Crystal	Symmetry	Case	Theory	Remark	Result	expt.
LiCr2InF8	I422	+2.4% (001) biaxial strain, out-of-plane dimension fixed	PBE	-	net moment 0.67 μB/atom	-
Al2B4N5P	Cm	external pressure of 0.5 GPa	r2SCAN+rVV10	-	longest distance from Al to its first shell of neighbours 1.851 Å; change in volume -1.403 %	-
WMoN2	P3m1	-	PET-MAD-S 1.6 (machine-learned potential)	-	elastic constant C44 168.2 GPa	-
Rb2TaNbO6	P4/mmm	-	r2SCAN	-	lowest optical phonon at the zone centre (negative if imaginary) -256.6 cm⁻¹	-
purple plague (AuAl2)	-	-	PBE	without LO-TO splitting	top optical phonon 251 cm-1	-
α-alane (aluminium hydride)	-	-0.8% biaxial strain parallel to (0001)	PBEsol	without LO-TO splitting	top optical phonon 1934 cm-1	-
Ga2AlNBi2	I-4m2	-	PBE	-	density of states within about 0.2 eV of the Fermi level 0.428 states/eV per atom	-
wurtzite SiGe	P63mc	-	GFN1-xTB (tight binding)	-	volume 23.2 Å³/atom	-
hafnium orthosilicate	P2	[001]–[010] shear strain: +1.5%	PET-OMat-S (machine-learned potential)	-	energy relative to the unstrained cell 0.195 meV/atom; shear stress 0.278 GPa	-
B2NP	P3m1	-	r2SCAN+D3(BJ)	-	density of states within about 0.4 eV of the Fermi level 0.221 states/eV per atom	-
SrCa3O4	R-3m	-	rigid-ion Morse (force field)	-	volume 14.4 Å³/atom	-
NaLiS2	P3m1	+0.5% biaxial strain in the (0001) plane	TASK	-	mean electron mass 0.70 m_e	-
cubic perovskite RbZnF3	Pm-3m	-	PBEsol	-	shear modulus (Hill average) 37.79 GPa; Young's modulus (Hill average) 97.77 GPa; elastic constant C11 127.2 GPa; elastic constant C12 54.76 GPa; elastic constant C44 38.86 GPa; highest zone-centre vibration of the computed cell 483.0 cm⁻¹	-
ferberite (iron(II) tungstate)	P2/c	-	PBE	-	density of states within about 0.4 eV of the Fermi level 0.454 states/eV per atom; spin polarisation near the Fermi level -99.86 %; largest spin moment on one atom 3.571 μB	ordered moment 4.75 μB (for Fe, at 30 K, by neutron diffraction, on a powder)
GeSb2Se4	-	free-standing 2D crystal, uniaxially strained in-plane by -2%, normal to a shortest lattice vector	rev-vdW-DF2	-	energy relative to the unstrained cell 2.203 meV/atom; uniaxial stress, positive in tension -1.783 N/m	-
WS3	P-421m	at 2 GPa	PBE+D3(BJ)	doubtful: the gap is so narrow that the bands may be inverted	hole mass (harmonic mean over directions) 0.671 m_e	-
WNi	P4/mmm	+1.6% (001) biaxial strain, out-of-plane dimension fixed	LDA	-	lowest optical phonon at the zone centre (negative if imaginary) 171.5 cm⁻¹	-
TiMoC2	P4/mmm	-	r2SCAN	-	density of states within about 0.2 eV of the Fermi level 0.398 states/eV per atom; mean Fermi velocity 6.446 10⁵ m/s; shear modulus (Hill average) 221.2 GPa; Young's modulus (Hill average) 536.5 GPa; elastic constant C11 597.8 GPa; elastic constant C12 201.2 GPa	-
SbB3N4	Imm2	on the lattice of AlB3N4	optB88-vdW	-	density of states within about 0.2 eV of the Fermi level 0.361 states/eV per atom	-
RuCo2NiSi8	Cm	external pressure of 8 GPa	r2SCAN	-	density of states within about 0.4 eV of the Fermi level 0.308 states/eV per atom	-
NaCuI2	R-3m	-	HSE06	-	calculated band gap 2.99 eV	-
Ge4Si	Imma	+1.5% biaxial strain parallel to (001)	Tersoff (force field)	-	energy relative to the unstrained cell 4.633 meV/atom; mean in-plane stress, positive in tension 2.199 GPa	-
PbAlS2F	P4/mmm	-	PBEsol	-	lattice constant a 4.787 Å; lattice constant c 3.752 Å; density 6.129 g/cm³; mean distance to the nearest neighbour 2.316 Å; shortest distance from Al to its first shell of neighbours 1.876 Å; longest distance from Al to its first shell of neighbours 1.876 Å	-
Sn2Ge2SSe3	R-3m	-	PBEsol	-	volume 23.1 Å³/atom	-